We ran PBE+D3(BJ) on a vanadium atom occupying a Nb lattice site (site 2 of 3) in TaNb₃S₄Se₄ in P3m1 (1 in 9) and found that its lattice parameter a is 3.354 Å, its cell parameter along the c axis is 23.94 Å, its average distance from the dopant site to its 6 nearest neighbors is 2.512 Å and its relative change in volume per atom is -0.615 %.
We ran PBE on Cd₃Se₂Te(112̄0) in P3m1 (4.5 Å film) and found that its average distance from each atom to its closest neighbor is 2.641 Å, its distance between the top and bottom atomic planes of the slab is 3.057 Å and its min. internuclear distance is 2.604 Å.
When a neutral Al-site vacancy (V_Al) in TiAl in P6̄m2 (36-atom cell) is calculated with r2SCAN, the DOS near E_F (about ±0.4 eV) is 1.026 states/eV per atom.
We ran rev-vdW-DF2 on a sheet of ordered GeS₀.₅Se₀.₅ in Pmc2₁ (2 layers) (remark: doubtful) and found that its E_vac − E_CBM is 3.64 eV.
When a sheet of alpha-SnO in P4/nmm (1 layer) is calculated with r2SCAN+rVV10, the E_vac − E_CBM is 2.45 eV. When SnO (P4/nmm) is measured, the electron affinity is 3.8 eV (printed film about 4 nm thick, UPS).
When a sheet of 3R-MoSe₂ (3 layers) is calculated with r2SCAN+rVV10 (remark: doubtful), the E_vac − E_CBM is 4.20 eV.
We ran PET-MAD-S 1.6+D3(BJ) (machine-learned potential) on SnPtS₄ in P2/m and found that its atomic volume is 20.7 Å3/atom.
When Nb₄InC₃ in P6₃/mmc is calculated with MACE-MPA-0 (machine-learned potential), the heat of formation is -0.53 eV per atom.
When a sheet of ordered InSe₀.₅S₀.₅ in P3m1 (3 layers) is calculated with HSE06@PBE (remark: doubtful), the ionisation energy is 6.21 eV.
When a Ge atom occupying an As lattice site (Ge_As) (next to 6 Hf and 3 Ru) in Hf₂Ru₂AsP in P6̄ (1 in 6) is calculated with PET-OMat-S (machine-learned potential), the substitution energy E_sub is 0.22 eV.
When ordered Sn₀.₂Ge₀.₈(100) in C2/m (6.1 Å film, hydrogen-capped) is calculated with PBE, the ionisation energy is 4.78 eV.
When NbWSe₄ in P6̄m2 is calculated with LDA, the DOS near E_F (about ±0.4 eV) is 0.417 states/eV per atom.
When ordered Hf₀.₅Zr₀.₅C in P4/mmm is calculated with r2SCAN, the atomic volume is 12.8 Å3/atom.
When scheelite-type YVO₄ in I4₁/a is calculated with r2SCAN, the lattice parameter a is 5.034 Å, the cell parameter along the c axis is 11.20 Å, the ρ is 4.770 g/cm^3, the average distance from each atom to its closest neighbor is 1.832 Å and the min. internuclear distance is 1.727 Å. Experimentally, it has a = 5.032, c = 11.233 Å (powder, synchrotron X-ray diffraction). Experimentally, YVO4 (I41/amd) has a density of 4.22 g/cm³ (298 K).
When Mg₄GeSiO₈ in I4̄ is calculated with HSE06@PBE, the calculated maximum gap around the Fermi energy is 5.610 eV and the calculated energy separation between the highest filled and lowest empty states is 5.610 eV.
When a sheet of 3R-WS2 in R3m (3 layers) is calculated with PBE+D3(BJ) (remark: doubtful), the ionisation energy is 5.00 eV. Measurements on WS2 (R3m) find an ionisation energy of 5.74 eV (film, 1 layer).